- LiMnO2 (space group Fddd): r2SCAN meta-GGA theoretical maximum gap around the Fermi energy 1.619 eV, theoretical HOMO-LUMO gap 1.619 eV
- K2SnHfSe4 (space group P2/m): HSE06 hybrid DFT theoretical maximum gap around the Fermi energy 0.565 eV, theoretical HOMO-LUMO gap 0.565 eV
- tetragonal PbO, substitutional Ru impurity at the Pb site, 1 in 16: r2SCAN+rVV10 (remark: doubtful) theoretical maximum gap around the Fermi energy 0.729 eV [experimental value: undoped PbO (α-PbO litharge, tetragonal, P4/nmm): band gap = 1.92 eV]
- CuAlTe2 (space group I-42d), Nb substituting for Cu, 1 in 8: HSE06 hybrid DFT theoretical maximum gap around the Fermi energy 0.316 eV, theoretical HOMO-LUMO gap 0.287 eV, net spin magnetization integrated over the cell 4 Bohr magnetons, maximum local spin moment 2.197 Bohr magnetons [experimental value: undoped CuAlTe2 (I-42d): band gap = 2.06 eV (approximate)]
- Ba2Mn2As2O (space group C2/m), substitutional F impurity at the O site, 1 in 4: HSE06 hybrid DFT theoretical maximum gap around the Fermi energy 1.591 eV, theoretical HOMO-LUMO gap 0.000 eV
- Mg2PN3 (space group Cmc21): r2SCAN0 theoretical maximum gap around the Fermi energy 6.291 eV, theoretical HOMO-LUMO gap 6.291 eV [experimental value: band gap = 5.0 eV (powder, diffuse reflectance)]
- Sr2LaTaO6 (space group P21/c): r2SCAN meta-GGA theoretical maximum gap around the Fermi energy 4.308 eV, theoretical HOMO-LUMO gap 4.308 eV
- WMoTe4 (space group P-6m2): HSE06@PBE theoretical maximum gap around the Fermi energy 1.146 eV, theoretical HOMO-LUMO gap 1.146 eV